First-principles data

[DFT-HSE06] ZnBaOS (Cmcm, orthorhombic), -1% uniaxial strain along [100]: theoretical direct band gap = 3.740 eV
[DFT-PBE] SrBaF4 (P4/mmm, tetragonal): static k value = 9
[DFT-PBE] L21 AlFe2V, -4.5% uniaxial strain along [001]: E(ε) − E(0) = 28.73 meV/atom, uniaxial stress (tension positive) = -17.87 GPa
[PET-MAD-S 1.6 (machine-learned potential)] WTi2C2Si (P63mc, hexagonal): bulk modulus B_0 = 194 GPa
[DFT-HSE06] GdOBr (P4/nmm, tetragonal), -1% biaxial strain in the (001) plane: theoretical bandgap = 5.5 eV
[LAK] rutile SnO2: theoretical direct band gap = 2.064 eV; vs lab value: band gap = 3.6 eV (300 K, optical)
[PBEsol0] TiSnS3Se (P3m1), -4.5% biaxial strain in the (0001) plane (remark: doubtful: the run may have ended in a false, metastable or unconverged electronic or spin state): theoretical bandgap = 0.0 eV
[MACE-MPA-0 (machine-learned potential)] Ni2Pd2SiGe3 (Pm, monoclinic): Hill shear modulus = 45.37 GPa, E_Hill = 120.9 GPa, ν_VRH = 0.333, polycrystalline P-wave velocity = 4.712 km s⁻¹, speed of sound (shear waves, polycrystal) = 2.360 km s⁻¹, θ_D from the mean sound velocity = 321.9 K
[HSE06@PBE] WSi3O8 (C2), -2% uniaxial strain along [001]: theoretical direct band gap = 2.834 eV
[DFT (LDA)] Al3BN2As2 (Pmm2, orthorhombic): DOS near E_F (about ±0.2 eV) = 0.202 states/eV per atom
[DFT-PBEsol] InY3N4 (R-3m, rhombohedral), -0.8% uniaxial strain along [0001]: E(ε) − E(0) = 0.843 meV/atom, uniaxial stress (tension positive) = -2.253 GPa
[DFT-r2SCAN] Tl3B2Ta2NbO12 (Amm2, orthorhombic): ρ = 7.908 g/cm³, mean distance to the closest neighbouring atom = 1.852 Å, lattice constant a = 3.938 Å, b = 15.39 Å, lattice parameter c = 8.882 Å, Tl-site bond length averaged over the 17 nearest neighbours = 3.106 Å
[SCAN] NbSiC2 (P3m1, trigonal): volume per atom = 12 A^3/atom
[PET-OMAD-S (machine-learned potential)] WMo3N4 (P-6m2): bulk modulus B_0 = 349 GPa
[mBJ] In2PSb (P-4m2): hole effective mass m_h* harmonically averaged over directions = 0.115 m₀
[DFT-PBEsol] AlBaSi (P-6m2, hexagonal), -1% biaxial strain in the (0001) plane: DOS near E_F (about ±0.2 eV) = 0.572 states/eV per atom, average electron speed at the Fermi level = 4.258 10⁵ m/s, E(ε) − E(0) = 2.573 meV/atom, half-trace of the in-plane stress tensor (compression negative) = -1.496 GPa
[DFT-PBE] Fe2KS6 (Fd-3m, cubic), at 2 GPa (remark: not the ground state): DOS near E_F (about ±0.4 eV) = 0.787 states/eV per atom, spin polarization near E_F = -29.01 %, highest spin magnetic moment among all atomic sites = 1.626 μB
[CHGNet 0.3.0 (machine-learned potential)] ZrHfO4 (P21/c, monoclinic), -1.5% biaxial strain in the (001) plane: E(ε) − E(0) = 5.000 meV/atom, half-trace of the in-plane stress tensor (compression negative) = -4.021 GPa
[DFT-PBE] Al2PAs (P3m1, trigonal): hole effective mass m_h* harmonically averaged over directions = 0.364 m₀
[DFT-PBE] Pb6SeS5 (C2/m, monoclinic), +1.5% biaxial strain in the (010) plane: E(ε) − E(0) = 3.568 meV/atom, half-trace of the in-plane stress tensor (compression negative) = 1.384 GPa
[DFT (LDA)] NbTaAsP (Imm2, orthorhombic), +1% biaxial strain in the (100) plane, other dimensions held (remark: doubtful: the k-mesh, or the interpolation on it, may be too coarse): DOS near E_F (about ±0.2 eV) = 0.149 states/eV per atom
[rigid-ion Morse (force field)] MgO, +1.2% biaxial strain in the (001) plane: E(ε) − E(0) = 2.638 meV/atom, half-trace of the in-plane stress tensor (compression negative) = 3.583 GPa
[DFT-PBEsol] Au3AsS3 (R3c, rhombohedral), on the lattice of Ag3AsS3: static k value = 14
[DFT-PBE] AlIn2ScN4 (Pmm2, orthorhombic): ρ = 6.408 g/cm³, mean distance to the closest neighbouring atom = 2.184 Å
[SevenNet-0 (machine-learned potential)] Co3Ti3Ge2Si (P-6, hexagonal): volume per atom = 14 A^3/atom
[SCAN] Sc3In2Al3N8 (Cm), +2.25% biaxial strain in the (010) plane, other dimensions held: m_e* = 1.34 m₀
[PET-MAD-S 1.6 (machine-learned potential)] SnCs2Br6 (Fm-3m, cubic): lowest optical-branch frequency at the BZ center (negative for an imaginary mode) = 30.48 1/cm
[SevenNet-0 (machine-learned potential)] RhHfGe (P-62m, hexagonal): ΔE_f = -0.9 eV per atom
[rSCAN] ScBiTe3, isolated sheet (remark: doubtful): ionization potential = 4.6 eV
[PBE0] Cd5PbS2Se4 (Cm, monoclinic), -1.5% uniaxial strain along [010]: theoretical bandgap = 2.2 eV
[DFT-PBEsol] Mn2ZnSe4 (Fd-3m, cubic): lattice constant a = 10.45 Å, ρ = 5.715 g/cm³, mean distance to the closest neighbouring atom = 2.455 Å; vs lab value: a = 10.9 Å (spinel)
[SCAN] PtW2VS8 (P3m1, trigonal), at 1 GPa: DOS near E_F (about ±0.4 eV) = 0.279 states/eV per atom, spin polarization near E_F = -21.32 %, highest spin magnetic moment among all atomic sites = 0.734 μB